Computed values

compound	symmetry	case	functional	remark	result	measured
Rh2ZnIn	P4/mmm	-	vdW-DF2	-	softest optical mode frequency at q = 0 (negative if unstable) 94.12 1/cm	-
FrRuF₆ (francium ruthenium fluoride)	R3̄, rhombohedral	-	r2SCAN	doubtful: two programs disagree under PBEsol	maximum site-projected spin moment 1.840 Bohr magnetons	-
HfZr₄MoN₆ (hafnium zirconium molybdenum nitride)	P3m1, trigonal	-	r2SCAN	-	cell volume per atom 11.6 Å3/atom	-
LiNbO2	P63/mmc	+2% biaxial strain in the (10-10) plane	PBEsol	-	cell volume per atom 9.7 Å3/atom	unstrained LiNbO2 (P63/mmc): volume = 9.66 Å³/atom (diffraction)
BaCaAuAg intermetallic	Amm2, orthorhombic	-	PET-OMAD-S (machine-learned potential)	-	softest optical mode frequency at q = 0 (negative if unstable) 55.01 1/cm	-
Zr₂Hf₃SSe₉	P3m1, trigonal	-	rVV10	-	electron band mass 0.49 m₀	-
Rh₂Al₂Sn intermetallic	P3̄m1, trigonal	-	MS-PBEl	-	heat of formation -0.70 eV per atom	-
FePd2Cu	P4/mmm	+1.5% uniaxial strain along [001]	rev-vdW-DF2	-	cell volume per atom 13.5 Å3/atom	-